Calculated properties

When Nb₃Ru intermetallic (#123) is calculated with SCAN+rVV10, the calculated energy band gap is 0.0 eV.
When NbMo (Cmmm) is calculated with r2SCAN meta-GGA, the cell volume per atom is 17 Å^3/atom.
We ran HSE06 hybrid DFT on W2Mo (Cmcm) and found that its near-Fermi-level density of states (DOS, window half-width ≈ 0.2 eV) is 0.369 states/eV per atom.
When SrPt₂ZnCd intermetallic (#119) is calculated with PET-OMAD-S (machine-learned potential) (remark: without LO-TO splitting), the maximum zone-center phonon frequency (no LO-TO splitting) is 168 cm^-1.
When YHfZn₄ intermetallic (#123) is calculated with mBEEF (remark: doubtful: it includes the strain energy of another functional's geometry), the heat of formation is -0.2 eV atom⁻¹.
We ran LDA+SOC on Ta₃Ru intermetallic (#123) and found that its near-Fermi-level density of states (DOS, window half-width ≈ 0.2 eV) is 0.493 states/eV per atom and its Fermi-surface average of v_F is 5.055 10⁵ m/s.
We ran r2SCAN+D3(BJ) on Zn₃CuO₄ (zinc copper oxide) (#221) and found that its heat of formation is -1.3 eV atom⁻¹.
When Cu₃Sn intermetallic (#194) (under biaxial strain of +1.5% in the (112̄0) plane) is calculated with r2SCAN+rVV10, the cell volume per atom is 14 Å^3/atom. As measured, unstrained Cu3Sn (Cmcm) has a volume of 14.27 Å³/atom (293 K, diffraction).
When VMn₂ intermetallic (#12) is calculated with r2SCAN meta-GGA (remark: doubtful), the near-Fermi-level density of states (DOS, window half-width ≈ 0.2 eV) is 0.569 states/eV per atom, the spin polarization near E_F is -20.65 % and the largest local spin magnetic moment μ_spin is 3.485 Bohr magnetons.
We ran DFT-LDA on VPt intermetallic (#123) (under biaxial strain of +3% in the (100) plane) and found that its near-Fermi-level density of states (DOS, window half-width ≈ 0.2 eV) is 0.743 states/eV per atom, its Fermi-surface average of v_F is 4.458 10⁵ m/s, its ΔE vs. the undeformed cell is 46.41 meV atom⁻¹ and its half-trace of the in-plane stress tensor (compression negative) is 17.42 GPa.
We ran r2SCAN meta-GGA on ordered Sc₀.₅Ga₀.₅N (#129) and found that its calculated energy band gap is 0.8 eV.
When Ta2WMo (Fm-3m) is calculated with r2SCAN meta-GGA (remark: without LO-TO splitting), the maximum zone-center phonon frequency (no LO-TO splitting) is 222 cm^-1.